Calculated properties

LDA predicts that InGa3P4 (space group R3m) (-2.4% uniaxial strain along [1-100]) has an orientationally averaged effective hole mass (harmonic average) of 0.221 m₀, an elastic strain energy of 4.795 meV/atom and a σ_uniaxial (tensile > 0) of -3.043 GPa.

r2SCAN+rVV10 gives rhombohedral Ti₃Nb₂N₅ (titanium niobium nitride) (space group R3̄m, no. 166) (remark: doubtful: it includes the strain energy of another functional's geometry) a ΔEf of -1.66 eV/atom.

PBEsol gives trigonal Pb₂HgS₃ (lead mercury sulfide) (space group P3m1, no. 156) a conduction-band effective mass of 0.12 m₀.

PBE gives rhombohedral ordered AlAs₀.₅P₀.₅ (space group R3m, no. 160) an atomic volume of 22.2 A^3/atom.

PW91 gives rhombohedral ordered AgTa₀.₅Nb₀.₅O₃ (space group R3, no. 146) an orientationally averaged effective hole mass (harmonic average) of 1.838 m₀.

PBEsol predicts that YHfC2 (space group R-3m) has a lowest optical phonon frequency at Γ (imaginary shown as negative) of 157.5 1/cm.

SCAN gives orthorhombic ordered Mg₀.₂₅Zn₀.₇₅O (space group Amm2, no. 38) (biaxially strained by -1.2% in the (010) plane) a theoretical band gap of 1.66 eV. As measured, Mg0.25Zn0.75O (alloy, wurtzite, P63mc) has a band gap of 3.8 eV (film, 300 K, optical absorption).

MACE-MPA-0 (machine-learned potential) gives cubic PbSrHf₂O₆ (lead strontium hafnium oxide) (space group Fm3̄m, no. 225) (remark: without LO-TO splitting) a top zone-centre optical mode of 808 1/cm.

HSE06 gives tetragonal ordered K₀.₅Na₀.₅TaO₃ (space group P4/mmm, no. 123) a theoretical band gap of 3.66 eV.

HSE06@PBE predicts that fluorite CdF₂ (space group Fm3̄m, no. 225) (at 4 GPa) has a theoretical band gap of 5.20 eV. Experimentally, CdF2 (Fm-3m) at ambient pressure has a band gap of 7.8 eV (an indirect gap, at an unstated temperature).

PBEsol gives tetragonal TiOF₂ (space group P4/mmm, no. 123) (remark: doubtful) a conduction-band effective mass of 1.27 m₀.

PBE predicts that A15 Nb₃Al (space group Pm3̄n, no. 223) (uniaxial ε_[110] = +1%, ε⊥ = 0) (remark: doubtful: the cells may differ in a second way, such as a distortion that only some of them made, so their differences needn't come from the stated change) has a N(E) within ~0.2 eV of EF of 1.483 states/eV per atom, an elastic strain energy of -0.985 meV/atom and a σ_uniaxial (tensile > 0) of 1.177 GPa.